Sr2AgSb in R-3m by PBEsol+D3(BJ) → ΔEf -0.7 eV atom⁻¹
Sb4Se4Br3Cl in Cm by r²SCAN+rVV10 (remark: doubtful: it includes the strain energy of another functional's geometry) → ΔEf -0.6 eV atom⁻¹
MgCd5S2Te4 in P3m1 by HSE06 → ΔEf -0.7 eV atom⁻¹
BaYAgS2Te in Cmcm by r2SCAN → ΔEf -1.7 eV atom⁻¹
Nb2CrFe in Fm-3m by MACE-MPA-0 (machine-learned potential) → ΔEf 0.0 eV atom⁻¹
Mg2Hg4TeSSe4 in C2/m by r2SCAN → ΔEf -0.5 eV atom⁻¹
Cs2Rb2NaLi3S4 in Fmm2 by r²SCAN+D3(BJ)-ATM (remark: doubtful: it includes the strain energy of another functional's geometry) → ΔEf -1.4 eV atom⁻¹
MgLuCuP2 in P3m1 by r2SCAN → ΔEf -1.0 eV atom⁻¹
K2AgTlI4 in P2/m by PET-OMat-S (machine-learned potential) → ΔEf -1.0 eV atom⁻¹
Be4CdZn3Se8 in P3m1 by r2SCAN → ΔEf -0.8 eV atom⁻¹
Al4N3P in I-42m by SCAN (remark: doubtful: it includes the strain energy of another functional's geometry) → ΔEf -1.2 eV atom⁻¹
Al2Pt in I4/mcm by r²SCAN+rVV10 → ΔEf -0.7 eV atom⁻¹; vs expt.: Al2Pt (Fm-3m): formation enthalpy -252 kJ/mol (quoted from the de Boer and Pretorius compilations)